HSE06 hybrid DFT predicts that BaAl2As2O7 (space group R32, #155) has a calculated band gap of 5.66 eV.

HSE06 hybrid DFT predicts that pyrite-type MgSe2 has a calculated band gap of 2.64 eV.

an optimally tuned hybrid with spin-orbit coupling gives ordered CuGaTe0.5S1.5 (space group C2, #5) a calculated band gap of 1.95 eV.

HSE06 hybrid DFT gives Bi4SnTe7 (space group P-3m1, #164) (remark: without spin-orbit coupling) a calculated band gap of 0.81 eV.

r2SCAN+U predicts that ZnMnO3 (space group R-3, #148) has a calculated band gap of 2.07 eV.

HSE06 hybrid DFT predicts that Sb2Se2S (space group R-3m, #166) has a calculated band gap of 0.31 eV. In experiments on Sb2Se2S (alloy, Pnma), the band gap is 1.25 eV (nanostructure, optical absorption).

r2SCAN+U predicts that SrPbTi2O6 (space group Amm2, #38) has a calculated band gap of 2.26 eV. Experiment gives Pb0.5Sr0.5TiO3 (alloy) an optical gap of 3.55 eV (film).

r2SCAN meta-GGA gives ScCo3Al2 (space group P-3m1, #164) a calculated band gap of 0.00 eV.